Computed values

HSEsol run on TiVO4 (Pmc21) finished: magnetization M = 0.17 μ_B/atom
PBEsol+U run on TiZrHf2O8 (C222) finished: me* = 0.84 m0
PBE run on GaMnGe(100) slab (P4/nmm), 9.9 Å thin film finished: electron work function = 4.50 eV
EAM (force field) run on NiFe (P4/nmm), (110) surface, 5.3 Å film finished: surface energy σ = 1.83 J m⁻²
PBEsol run on Pt2Mo-type VNi2 (Immm), (001) surface, 7.5 Å film finished: mean nearest-neighbor separation = 2.464 Å, z_max − z_min of the slab's atomic positions = 6.166 Å, separation of the closest pair of atoms = 2.454 Å
EAM (force field) run on Cu3Ni2(001) slab (Immm), 12.4 Å thin film finished: surface energy σ = 2.49 J m⁻²
PBE0@PBE run on HfSiC2(11-20) slab (R3m), 8.3 Å thin film finished: calculated Eg = 2.13 eV
rVV10 run on TaW2MoN4 (P-3m1), Nb substituting for Ta, 1 in 4 finished: density of states within about 0.4 eV of the Fermi energy = 0.430 states/eV per atom
PBE run on InGa2P3 (Imm2), (010) surface, 11.8 Å film finished: E_vac − E_VBM = 5.30 eV
r2SCAN run on CdP2 (Pna21) finished: calculated direct band gap = 1.949 eV [measured: CdP2 (P43212): band gap = 2.02 eV (single crystal, 293 K)]
HSE06@PBE run on MgZn3O4 (Cm) finished: calculated largest gap near EF = 3.021 eV, calculated ε(lowest unoccupied) − ε(highest occupied) = 3.021 eV [measured: Mg0.25Zn0.75O (alloy, wurtzite, P63mc): band gap = 3.8 eV (film, 300 K, optical absorption)]
r2SCAN run on hcp Mg (P63/mmc) finished: density of states within about 0.4 eV of the Fermi energy = 0.354 states/eV per atom
HSE06@PBE run on 4H-SnS2, two-dimensional (2D) nanosheet, number of layers: 2 finished: calculated direct band gap = 2.474 eV [measured: bulk SnS2 (CdI2 type (C6), P-3m1): smallest direct gap = 2.88 eV (direct transition, optical absorption)]
PET-OMAD-S (machine-learned potential) run on InLa6Mg (Cm), Vac_La^{×} defect (site 4 of 6), vs. pure elements, 24 atoms/cell finished: defect formation enthalpy ΔHf = 1.42 eV
MACE-MPA-0 (machine-learned potential) run on NbTaN (P3m1) finished: compression modulus = 268 GPa
PBEsol run on Zn2Cd2Se2TeS (P3m1), Vac_Zn^{×} defect (next to 3 S and 1 Se), vs. pure elements, 32 atoms/cell finished: defect formation enthalpy ΔHf = 2.93 eV
PBE run on SnP2O7 (P-1), N_O defect (site 5 of 7), 1 of 28 replaced finished: unit-cell edge length a = 5.142 Å, lattice parameter b = 6.927 Å, length of lattice vector c = 8.582 Å, mean distance between the dopant and the closest atom = 1.625 Å, relative variation of the volume per atom = 0.211 %
PBEsol run on ZnCdSeTe(11-20) slab (P3m1), 6.4 Å thin film finished: mean nearest-neighbor separation = 2.517 Å, z_max − z_min of the slab's atomic positions = 4.974 Å, separation of the closest pair of atoms = 2.395 Å
HSE06@PBE run on ZnBeSTe (R3m) finished: calculated Eg = 1.70 eV
PBE run on MoWGe2Si2 (Cmmm) finished: E_f = -0.20 eV atom⁻¹
PBE run on Ni3Co4VSi4 (Pm), Si_Ni^{×} defect (site 3 of 3), 24-atom host supercell finished: density of states within about 0.4 eV of the Fermi energy = 0.756 states/eV per atom
PW91 run on BNbO4(110) slab (I41/amd), 8.9 Å thin film finished: E_vac − E_VBM = 7.80 eV
PET-MAD-S 1.6+D3(BJ) (machine-learned potential) run on Al2In2PAs3(010) slab (Cm), 4.1 Å thin film finished: surface energy σ = 0.71 J m⁻²
LDA run on WTaS4 (P-3m1), S_W^{×} defect, 36-atom host supercell finished: density of states within about 0.4 eV of the Fermi energy = 0.422 states/eV per atom
PBEsol run on GaN(10-10) slab, 11.0 Å thin film finished: E_vac − E_VBM = 5.75 eV [measured: GaN (P63mc): ionisation energy = 7.5 eV (p-type; sum of electron affinity and band gap)]
optB88-vdW run on PtSeTe(11-20) slab (P3m1), 5.9 Å thin film finished: surface energy σ = 0.90 J m⁻²
r2SCAN run on CaPtSi3 (I4mm), Sc substituting for Ca, 1 in 5 finished: unit-cell edge length a = 4.217 Å, length of lattice vector c = 9.775 Å, avg. dopant–NN distance (17 neighbors) = 3.225 Å, relative variation of the volume per atom = -1.167 %
PBEsol run on SnSi3Ge4 (Pmm2), Al substituting for Si (site 2 of 2), 1 in 12 finished: unit-cell edge length a = 4.020 Å, lattice parameter b = 8.044 Å, length of lattice vector c = 5.721 Å, avg. dopant–NN distance (4 neighbors) = 2.457 Å, relative variation of the volume per atom = 0.622 %
PBE run on TiTaO4(010) slab (Cmmm), 10.2 Å thin film finished: mean nearest-neighbor separation = 1.968 Å, z_max − z_min of the slab's atomic positions = 9.440 Å, separation of the closest pair of atoms = 1.874 Å
PBEsol run on Ga3CuCo (P3m1) finished: density of states within about 0.4 eV of the Fermi energy = 0.342 states/eV per atom
PBE+D3(BJ) run on BiSbTe3 (P21/m) finished: volume per atom = 32.6 Å³/atom
PBE run on InAl3O6 (Cm) finished: E_f = -2.60 eV atom⁻¹